{"compound": "ordered Mg0.25Zn0.75S", "space_group": "Cm", "system": "gallium substituting for zinc (site 1 of 3), 1 in 12", "method": "r²SCAN+D4", "remark": "doubtful: the moment doesn't fit the electron count, so bands are partly filled on this k-mesh", "calculated widest band gap in the vicinity of the Fermi level [eV]": 1.940, "calculated electronic gap between occupied and empty levels [eV]": 0.000, "lab value": "Mg0.25Zn0.75S (alloy, P63mc): band gap 3.95 eV (film, 300 K, optical transmission)"}
{"compound": "Ti2PtPdGa2", "space_group": "P-6m2", "system": "mercury substituting for gallium (next to 3 Pd, 2 Pt and 6 Ti), 6.25% Hg", "method": "SCAN+rVV10", "N(E) within ~0.4 eV of E_F [states/eV per atom]": 0.607}
{"compound": "LaBiRu2O6", "space_group": "R3", "method": "r²SCAN+rVV10", "N(E) within ~0.4 eV of E_F [states/eV per atom]": 0.725}
{"compound": "Mg3Y3PtCuZn", "space_group": "P3", "system": "neutral yttrium monovacancy, 27-atom cell", "method": "OFR2", "N(E) within ~0.4 eV of E_F [states/eV per atom]": 0.773}